r²SCAN run on VCoSi [P6̄2m] finished: average volume per atom = 11.9 Å³/atom [expt.: VCoSi (Pnma): volume = 12.23 Å³/atom (293 K, diffraction)]
r²SCAN run on WB [Cmcm] finished: average volume per atom = 10.4 Å³/atom [expt.: WB (I41/amd): volume = 10.27 Å³/atom (diffraction)]